| Crystal | Space group | System | Functional | Remark | Result | experiment |
|---|---|---|---|---|---|---|
| Ca6PBiCl6 | P4/mmm | - | GGA-PBEsol | - | harmonic mean of the directional hole effective masses 0.347 m_0 | - |
| L12 Pt3Ag | Pm-3m | - | SCAN | - | calculated electronic band gap 0.00 eV | - |
| SiO2 | Fd-3m | -1% biaxial strain in the (111) plane | GGA-PBEsol | - | calculated electronic band gap 5.47 eV | unstrained SiO2 (phase not stated): band gap = 9.0 eV (300 K) |
| WSnS2Se2 | P-6m2 | on the lattice of WVS2Se2 | PBE+D3(BJ) | - | average nearest-neighbor distance ⟨dNN⟩ 2.511 angstrom; average Sn-site bond length (6 nearest neighbors) 2.501 angstrom | - |
| In2GaAlSb4 | R3m | +3% (0001) biaxial strain, out-of-plane dimension fixed | GGA-PBEsol | - | strain energy per atom 18.48 meV atom⁻¹; mean in-plane stress σ∥ (positive = tensile) 2.915 GPa | - |
| EuPbHfTiO6 | F-43m | - | LAK | - | highest spin moment of any atom 6.445 μB | - |
| SnGe2SiO8 | Pmmn | - | rigid-ion Morse (force field) | - | highest Gamma-point phonon wavenumber of the calculated cell 996.7 cm-1; ΔE relative to the Imm2 configuration -1.279 meV atom⁻¹ | - |
| LaNbO4 | Pmc2_1 | - | GGA-PBE | - | volume per atom 13.7 A^3/atom | LaNbO4 (C2/c): volume = 13.95 Å³/atom (diffraction) |
| K2PtC2 | P-3m1 | uniaxially strained by +3% along [11-20] | PET-OMat-S (machine-learned potential) | - | strain energy per atom 2.015 meV atom⁻¹; tension-positive uniaxial stress 0.867 GPa | - |
| HfSn3Se8 | Cmmm | - | GGA-PBEsol | - | maximum first-shell Se–neighbour separation r_max 3.125 angstrom | - |
| NbMn | R-3m | +3% shear strain between [1-100] and [0001] | GGA-PBE | - | average nearest-neighbor distance ⟨dNN⟩ 2.569 angstrom; shortest Mn nearest-neighbour distance 2.569 angstrom; maximum first-shell Mn–neighbour separation r_max 2.627 angstrom | - |
| MoSiC2 | P3m1 | ordered, space group P3m1, 12% unlike pairs | revPBE | doubtful: it includes the strain energy of another functional's geometry | energy per atom referenced to the P3m1-ordered phase with 25% unlike pairs -20.18 meV atom⁻¹ | - |
| MgCd2CoO4 | Cm | -4.5% uniaxial strain along [001], other dimensions held | GGA-PBEsol | - | net magnetization 0.00 μB per atom | - |
| In2GeSiO7 | Cm | - | GGA-PBE | - | shortest In nearest-neighbour distance 2.117 angstrom; maximum first-shell In–neighbour separation r_max 2.296 angstrom | - |
| KV2F7 | Cmmm | - | PBE+U | - | net magnetization 0.00 μB per atom | - |
| MgCdGa4O8 | F-43m | - | PBEsol+D3 | doubtful: it includes the strain energy of another functional's geometry | formation enthalpy -2.07 eV per atom | - |